Computed values

## TlAuN$_2$O$_4$ (P-1, #2)
r2SCAN results
density: 6.35 g/cm³
energy above competing phases: 128 meV/atom
cohesive energy: 3.59 eV/atom

## LaB$_2$O$_4$Cl (C2, #5)
r2SCAN results
volume: 13.6 Å³ per atom
expt.: LaB2O4Cl (P-1): volume 13.53 Å³/atom (diffraction)

## CdIrY$_2$ (Fm-3m, #225)
PBE results
net moment: 0.00 μB per atom

## Sb$_2$OS$_2$ (antimony oxysulfide) (P2$_1$/c, #14)
HSE06 results
theoretical band gap: 1.98 eV

## Rb4K5Br9 (I4/mmm)
PBE results
volume: 63.1 Å³ per atom

## Mn$_3$Bi$_2$O$_8$F$_2$ (C2/m, #12)
r2SCAN results
density: 6.48 g/cm³
energy above competing phases: 30 meV/atom
cohesive energy: 4.53 eV/atom

## Ra$_3$O$_2$F$_4$ (C2/m, #12), start: r²SCAN
G₀W₀@r2SCAN results
least direct gap by G0W0 from r2SCAN: 6.12 eV
excess of the least direct gap over the band gap by G0W0 from r2SCAN: 0.46 eV

## AuCd-type IrMo
r2SCAN results
energy of formation: -0.34 eV per atom

## ZnSiN$_2$ (zinc silicon nitride) (I-42d, #122)
r2SCAN+rVV10 results
density: 4.96 g/cm³
energy above competing phases: 6 meV/atom
cohesive energy: 5.04 eV/atom

## thallium indium disulfide-III
r2SCAN+rVV10 results
energy of formation: -0.71 eV per atom

## NdCu2Ga6 (P4/mmm)
r2SCAN results
energy of formation: -0.21 eV per atom

## AgMnSe$_2$O$_6$ (P-1, #2)
r2SCAN results
volume: 13.3 Å³ per atom

## CdTiO$_3$ (cadmium titanate) (P-31c, #163)
r2SCAN results
net moment: 0.00 μB per atom

## BaRb$_4$S$_3$ (Cmcm, #63)
r2SCAN+rVV10 results
theoretical band gap: 1.79 eV

## CrCsBr$_2$Cl (C222$_1$, #20)
r2SCAN+rVV10 results
density: 4.31 g/cm³
energy above competing phases: -1 meV/atom
cohesive energy: 3.37 eV/atom

## IrSmBa (Pnma, #62)
r2SCAN results
remark: 4f levels left out
theoretical band gap: 0.00 eV

## Li7DyS5 (P2/m)
r2SCAN results
remark: 4f moments left out
net moment: 0.00 μB per atom

## PdPt2I6 (P-1)
r2SCAN+rVV10 results
volume: 32.7 Å³ per atom

## Na3RhF6 (Fddd)
r2SCAN results
net moment: 0.00 μB per atom

## Fe$_3$O$_4$ (iron(II,III) oxide) (Imma, #74)
r2SCAN+U results
volume: 10.8 Å³ per atom
expt.: Fe3O4 (Fd-3m): volume 10.58 Å³/atom (diffraction)

## AgBiSnSe3 (C2/m)
r2SCAN results
volume: 25.8 Å³ per atom

## ZnSiO$_3$ (zinc metasilicate) (Cmme, #67)
r2SCAN results
volume: 13.9 Å³ per atom
expt.: ZnSiO3 (C2/c): volume 11.05 Å³/atom (diffraction)

## Os$_2$LaB$_2$ (Fddd, #70)
PBE results
bulk modulus: 189 GPa

## CaFe$_2$O$_4$ (calcium ferrite) (P2$_1$, #4)
r2SCAN+U results
net moment: 0.00 μB per atom

## Mg2PtAu3 (P4/mmm)
r2SCAN results
density: 13.76 g/cm³
energy above competing phases: 71 meV/atom
cohesive energy: 3.73 eV/atom
states at Fermi level: 0.32 per eV per atom

## Fe$_2$Ca$_3$O$_5$I$_2$ (I4/mmm, #139)
r2SCAN results
density: 4.43 g/cm³
energy above competing phases: 30 meV/atom
cohesive energy: 4.94 eV/atom

## MgNa$_2$C$_4$ (P-4m2, #115)
r2SCAN results
net moment: 0.00 μB per atom

## SrZn2N2 (P-3m1)
G₀W₀@r2SCAN, before the exciton results
theoretical band gap by G0W0, before the exciton: 1.64 eV

## K2ReCl6 (P4/mmm)
r2SCAN+rVV10 results
energy of formation: -1.43 eV per atom
expt.: K2ReCl6 (Fm-3m): formation enthalpy -1333 kJ/mol (solution thermochemistry)

## hexagonal YAlO3 (P63/mmc)
PBE results
theoretical least direct gap: 3.90 eV

## AgAl2Cl8 (C2/m)
r2SCAN+rVV10 results
density: 2.53 g/cm³
energy above competing phases: 32 meV/atom
cohesive energy: 3.40 eV/atom

## LiAl11P10Te2 (P1)
r2SCAN results
density: 2.77 g/cm³
energy above competing phases: 66 meV/atom
cohesive energy: 4.01 eV/atom